Computed values

monoclinic AlAsGa5P5 in Pm, No. 6
functional: PET-MAD-S 1.6+D3(BJ) (machine-learned potential)
ΔH_f: -0.53 eV/atom

zinc-blende aluminium antimonide
functional: GGA-PBEsol
remark: doubtful
mean clamped-ion dielectric constant: 11.99
n_avg (long-wavelength limit, mean over directions): 3.462
measured: electronic permittivity 10 (300 K), refractive index 3.4 (zincblende, 300 K)

M'-YTaO4 in P2/c, N substituting for O (3-fold site), 6.25% N
functional: GGA-PBE
net spin magnetization integrated over the cell: 1 μ_B
largest local spin magnetic moment μ_spin: 0.541 μ_B

monoclinic lithium tantalum niobium oxide Li2TaNbO6 in C2, No. 5
functional: SevenNet-0 (machine-learned potential)
average volume per atom: 12.5 Å3/atom

B20 cobalt monosilicide in P213, No. 198, neutral v_Co center, 32-atom cell, Co-rich growth conditions
functional: GGA-PBE
E_f: 1.41 eV

brucite H2MgO2, freestanding sheet, 2-layer-thick film
functional: PBE0@PBE
valence band maximum below the vacuum level: 6.22 eV

monoclinic Ru2GaBi intermetallic in P21, No. 4, (001)-oriented surface, d_slab = 5.1 Å
functional: GGA-PBEsol
N(E) within ~0.2 eV of E_F: 0.673 states/eV per atom

trigonal carbon dioxide (CO2) in P3121, No. 152, Ga_C center, substituted fraction x = 1/9
functional: GGA-PBEsol
energy of substitution: -0.89 eV

trigonal As2Ga3InSb2 in P3m1, No. 156, (11-20)-oriented surface, d_slab = 6.4 Å
functional: GGA-PBE
valence band maximum below the vacuum level: 4.94 eV

rhombohedral AlAsInP in R3m, No. 160, Sn_In center, substituted fraction x = 1/7
functional: WC
remark: doubtful: it includes the strain energy of another functional's geometry
energy of substitution: 1.14 eV

vacancy-ordered double perovskite Cs2SnCl6 in Fm-3m, (111) surface, 12.4 Å film
functional: revTPSS
calculated E_g^dir: 3.151 eV
measured: bulk Cs2SnCl6 (Fm-3m): optical gap 4.89 eV (powder, diffuse reflectance)

cubic CoPd intermetallic in Fd-3m, No. 227, (001)-oriented surface, d_slab = 3.8 Å
functional: GGA-PBE
magnetic moment per atom: 1.18 μB per atom

monoclinic titanium hafnium niobium carbide TiHf3NbC5 in Cm, No. 8, neutral v_Hf center (site 3 of 3), 30-atom supercell
functional: GGA-PBEsol
mean outward NN displacement Δr around the defect: 0.104 Å
maximum host-atom displacement Δr_max: 0.117 Å

orthorhombic chromic anhydride (CrO3) in Ama2, No. 40, neutral v_O center (site 2 of 3), 32-atom supercell
functional: DFT-LDA
net spin magnetization integrated over the cell: 2 μ_B
largest local spin magnetic moment μ_spin: 1.040 μ_B

orthorhombic hafnium titanate (HfTiO4) in Pmc21, No. 26
functional: MACE-MPA-0 (machine-learned potential)
remark: doubtful
bulk modulus: 112 GPa
measured: HfTiO4 (columbite-type (alpha-PbO2), disordered cations, Pbcn): bulk modulus 147 GPa (ceramic, 300 K, high-pressure x-ray diffraction)

orthorhombic rubidium tin oxide Rb2SnO2 in P212121, No. 19, (100)-oriented surface, d_slab = 8.8 Å
functional: r²SCAN+D3(BJ)
surface energy γ: 0.36 J/m2